formula & symmetry & theory & volume per atom [Å^3/atom] & experiment \\
\hline
ordered Sr0.5Ca0.5SeS & No. 30 & HSE06 hybrid DFT & 24.3 & - \\
LiC2HO2 & No. 2 & r2SCAN meta-GGA & 9.7 & volume 9.79 Å³/atom (120 K, diffraction) \\
ordered BeGeP0.5SbAs0.5 & No. 1 & MACE-MPA-0+D3(BJ) (machine-learned potential) & 21.3 & - \\
Mo3PtSe2S2Te4 & No. 8 & GGA-PBEsol & 22.1 & - \\